DFT results

orthorhombic IrAlS [Pmn21]; AM05; E_form -0.48 eV atom⁻¹
monoclinic AuAsO2 [P21/m], -0.8% biaxial strain in the (001) plane; r2SCAN; strain energy 0.354 meV per atom; direction-averaged in-plane stress σ_ip (positive for tension) -0.468 GPa
tetragonal Li3NbO4 [I4/mmm], at 6 GPa; r2SCAN; theoretical band gap E_g 1.58 eV
KTaSe2 [P-6m2]; PBEsol; electron effective mass m* 0.53 mₑ
trigonal In2GaP2Sb [P3m1]; PBEsol; DOS within ~0.2 eV of E_F 0.107 states/eV per atom; Voigt–Reuss–Hill shear modulus 26.94 GPa; Young's modulus E in the Hill approximation 69.97 GPa; elastic stiffness constant C11 93.37 GPa; elastic stiffness constant C12 40.75 GPa; elastic stiffness constant C13 34.10 GPa
monoclinic MgLa2HfO6 [C2/m]; r2SCAN; electron effective mass m* 1.18 mₑ
tetragonal Sr2PdZnN [P4/mmm]; PBEsol; DOS within ~0.2 eV of E_F 0.351 states/eV per atom; Voigt–Reuss–Hill shear modulus 34.67 GPa; Young's modulus E in the Hill approximation 87.38 GPa; elastic stiffness constant C11 109.9 GPa; elastic stiffness constant C12 26.40 GPa; elastic stiffness constant C13 34.73 GPa
tetragonal TiZr3Pd2 [P4mm]; PBEsol; volume per atom 18.5 Å³ per atom
monoclinic Rb2NaInCl4 [P2/m]; r²SCAN+SOC; theoretical band gap E_g 3.26 eV
Al2In [C2/m]; optPBE-vdW; volume per atom 21.2 Å³ per atom
L10 AuCu [P4/mmm]; N12; volume per atom 14.5 Å³ per atom [measured: volume 14.39 Å³/atom (diffraction)]
trigonal MgCdZn4S6 [P3m1]; HSE06; theoretical E_g^dir 2.864 eV
TiSi5C6 [P3m1]; r2SCAN; E_form -0.31 eV atom⁻¹
Cs2Rb2Au2AsP [Pm]; LDA; E_form -0.54 eV atom⁻¹
Ga4AlN5 [Imm2]; PBEsol; E_form -0.75 eV atom⁻¹
trigonal Ru3AlNi2 [P3m1]; AM05; theoretical band gap E_g 0.00 eV
hexagonal YAl2 [P6/mmm], -2% biaxial strain in the (0001) plane; r2SCAN; DOS within ~0.2 eV of E_F 0.377 states/eV per atom; mean Fermi velocity ⟨v_F⟩ 6.573 10⁵ m/s; direction-averaged in-plane stress σ_ip (positive for tension) -3.904 GPa
hexagonal ZnTe [P63mc], +3.6% shear strain between [1-100] and [11-20]; HSE06; theoretical band gap E_g 2.17 eV [measured: ZnTe (P63mc): band gap 2.3 eV (nanostructure, micro-photoluminescence of single nanowires at room temperature)]
rhombohedral Pb4SSe3 [R-3m]; HSE06; theoretical band gap E_g 0.79 eV
ZrMnCo3Cu [R3m]; HSE06; magnetic moment per atom 1.43 μB/atom
orthorhombic Ta3W4Mo [Pmm2]; r²SCAN+rVV10 (remark: doubtful: it includes the strain energy of another functional's geometry); E_form 0.08 eV atom⁻¹
trigonal Mg2Pb2SSe3 [P3m1]; LDA; theoretical E_g^dir 1.514 eV
rhombohedral Na2LiRhCl6 [R3], +0.8% uniaxial strain along [0001]; vdW-DF; strain energy 0.114 meV per atom; axial stress under uniaxial loading (tensile positive) 0.176 GPa
trigonal KLiBe2As2 [P-3m1]; PET-OMAD-S+D3(BJ) (machine-learned potential) (remark: doubtful: it relaxed to a cell whose proportions differ from the given one's by over 8%); lowest ω_opt(Γ) (< 0 if imaginary) 100.5 cm⁻¹
rhombohedral Li2MgHgF6 [R3]; r2SCAN; a 5.228 Å; c lattice constant 14.03 Å; density 5.290 g/cm3; mean nearest-neighbour distance 1.964 Å; minimum distance from Hg to its nearest neighbors 2.227 Å; distance from Hg to its farthest first-shell neighbor 2.411 Å
tetragonal Cd4ZnTe5 [I-4m2]; PET-OMAD-S (machine-learned potential); elastic stiffness constant C44 21.20 GPa; polycrystalline Poisson's ratio ν (Hill average) 0.338; isotropic aggregate V_P 3.252 km/s; S-wave velocity of the polycrystalline material 1.611 km/s; θ_D from elastic constants 167.9 K
orthorhombic Zn2CdS2Se [Cmc21]; B3PW91; theoretical E_g^dir 2.837 eV
3R β-CuCNS, +1% uniaxial strain along [11-20]; PBEsol; volume per atom 16.7 Å³ per atom [measured: unstrained CuCNS (Pbca): volume 16.53 Å³/atom (diffraction)]
tetragonal V8Ir [I4/mmm]; HSE06; volume per atom 13.0 Å³ per atom
trigonal ScTlGeCl6 [P312]; MGGAC (remark: doubtful); electron effective mass m* 4.28 mₑ
triclinic In2SeS5 [P1]; r²SCAN+D3(BJ); m_h* (harmonic average over directions) 1.396 mₑ; maximum zone-centre phonon frequency ω_max of the modelled cell 474.6 cm⁻¹; energy relative to the composition-weighted average of InSe3 and InS3 in their P1 forms -3.113 meV per atom
orthorhombic Ba3TaN3 [Cmcm]; r2SCAN; theoretical E_g^dir 0.672 eV